First-principles data

With rev-vdW-DF2, we obtain for BiGe₂SbSe₅ (space group P3m1) a calculated bandgap energy of 0.19 eV.
With GGA-PBE, we obtain for Hg2AsF (space group P-6m2) a calculated bandgap energy of 0.00 eV.
With HSE06@PBE, we obtain for ZnSiSe₃ (space group Cm) (at a pressure of 1.5 GPa) (remark: doubtful: the step to a band edge, which was taken from another method's bands, may not hold here) a calculated bandgap energy of 1.14 eV.
Calculations on PdAl (space group Pm-3m) (using the NiAl cell parameters) with GGA-PBEsol yield a calculated bandgap energy of 0.00 eV.
Calculations on ordered Hf₀.₅Zr₀.₅O₂ (space group Pmmn) (at a pressure of 8 GPa) with HSE06@PBE yield a calculated bandgap energy of 6.21 eV.
Calculations on Ca₆SiGeN₂ (space group Fm-3m) with AM05 yield a calculated bandgap energy of 0.00 eV.
Calculations on Ge₂Si₅ (space group Imma) with rSCAN yield a calculated bandgap energy of 0.51 eV.
With vdW-DF-C09, we obtain for Cu3CoNi2P3 (space group Amm2) (-1% biaxial strain in the (010) plane) a calculated bandgap energy of 0.00 eV.
With HSE06@PBE, we obtain for Zn₃Cd₄SeTe₆ (space group Cm) a calculated bandgap energy of 1.56 eV.
With GGA-PBE, we obtain for Cd₂Ta₂O₇ (space group Fd-3m) (+3% isotropic strain within the (001) plane) a calculated bandgap energy of 1.77 eV. When unstrained Cd2Ta2O7 (Fd-3m) is measured, the band gap is 3.35 eV.
With HSE, we obtain for rock-salt GaN (space group Fm-3m) a calculated bandgap energy of 1.89 eV. Measurements on GaN (wurtzite, P63mc) find a band gap of 3.45 eV (298 K).
With HSE06+D3(BJ), we obtain for Ga4PAs3 (space group P-43m) a calculated bandgap energy of 1.76 eV. Measurements on Ga4PAs3 (alloy, F-43m) find a band gap of 1.72 eV (film, photoluminescence).